DFT results

Measurements on NbSe2 (P63/mmc) find a work function of 5.9 eV. We ran r2SCAN+D3(BJ) on a 2D slab of 2H-niobium diselenide (1L) and found that its E_vac − EF is 5.70 eV.
When Cl substituting for S (ClS) (site 3 of 5) in monoclinic TaMo3S5Se3 (Pm, no. 6) (20% Cl substitution) is calculated with PBE+D3(BJ), the unit-cell parameter a is 5.576 Å, the cell length b is 3.220 Å, the cell length c is 12.41 Å, the mean distance between the dopant and its 3 nearest neighbours is 2.487 Å and the relative variation of the volume per atom is 0.354 %.
When a neutral vacant Si site (VSi) (site 2 of 3) in triclinic ordered SnSi1.5Ge1.5C (P1, no. 1) (relative to the pure elements, supercell of 30 atoms) is calculated with DFT (r2SCAN) (remark: doubtful: it includes the strain energy of another functional's geometry), the E_form is 3.26 eV.
We ran DFT-PBE on orthorhombic Mg2SnS3 (Immm, no. 71) and found that its effective mass of electrons is 0.39 m₀.
We ran PBE+D3(BJ) on a 2D slab of m-gallium telluride (1L) and found that its enthalpy of formation is -0.24 eV atom⁻¹.
We ran PET-OMat-S (machine-learned potential) on Hf substituting for Ti (site 2 of 2) in Ti3TaSi8 (C222) (1 in 6) and found that its substitution energy E_sub is 0.43 eV.
We ran PBE+U on tetragonal BaSrTiSnO6 (I-4, no. 82) and found that its effective mass of electrons is 0.48 m₀.
When a neutral O interstitial defect (O_i) in cubic platinum (Fm-3m, no. 225) (relative to the pure elements, supercell of 27 atoms) is calculated with DFT (LDA) (remark: doubtful: it includes the strain energy of another functional's geometry), the E_form is 1.14 eV.
We ran SCAN on Cl substituting for Br (ClBr) in antifluorite potassium hexabromoosmate (1 out of 24) and found that its DOS within ~0.4 eV of EF is 0.251 states/eV per atom, its electron spin polarization in an energy window around EF is -83.10 %, its total spin magnetic moment of the cell is 7.983 Bohr magnetons and its maximum spin magnetic moment on a single atom is 1.527 Bohr magnetons.
We ran DFT-PBEsol on a (100)-oriented surface of tetragonal ordered Al0.5Ga0.5N (P-4m2, no. 115) (slab thickness = 11.0 Å) and found that its electron affinity χ is 3.69 eV.
When a neutral As vacancy in LiMnAs (P4/nmm) (24-atom cell, from the pure elements) is calculated with PET-OMat-S (machine-learned potential) (remark: not the ground state), the E_form is 3.12 eV.
When NaTl-type LiCd (Fd-3m, no. 227) is calculated with PET-OMat-S (machine-learned potential), the enthalpy of formation is -0.27 eV atom⁻¹.
We ran DFT-PBEsol on orthorhombic GeSiC (Imm2, no. 44) and found that its enthalpy of formation is 0.41 eV atom⁻¹.
We ran DFT-PBE on a (001) slab of Sc2AlN3 (ca. 13 Å thick) and found that its ionization potential (IP) is 3.06 eV.
When a (100)-oriented surface of tetragonal CoPdGe (P4/nmm, no. 129) (slab thickness = 7.1 Å) is calculated with optB88-vdW, the E_vac − EF is 4.66 eV.
When a neutral vacant S site (VS) (site 2 of 2) in orthorhombic ordered Zn0.5Hg0.5S0.75Se0.25 (Pmm2, no. 25) (cell size N_atoms = 32) is calculated with DFT-PBE, the mean outward NN displacement Δr around the defect is -0.069 Å and the greatest distance moved by any host atom is 0.722 Å.